DFT results

Compound, Space group, System, Method, Remark, Result, experiment
cubic Zn₃Bi₂, #224, at 3 GPa, PBE, doubtful, density of states within about 0.2 eV of the Fermi energy 0.252 states/eV per atom, -
cubic BaSnO3, Pm-3m, -, PBEsol, -, polycrystalline shear modulus in the Voigt-Reuss-Hill approximation 96.31 GPa; Hill Young's modulus EH 238.2 GPa; ν (Hill average) 0.237; polycrystalline longitudinal sound velocity 6.231 km/s; transverse wave speed cT in a polycrystalline solid 3.659 km/s, "shear modulus = 99.9 GPa (cubic, ceramic, 298 K, about 95% dense), Young's modulus = 244 GPa (powder, ultrasonic pulse-echo), Poisson's ratio = 0.221 (polycrystal, 95% dense, ultrasonic pulse-echo), longitudinal speed of sound = 6150 m/s (cubic perovskite), transverse speed of sound = 3.82 km/s (polycrystal, 95% dense, 295 K, ultrasonic pulse-echo)"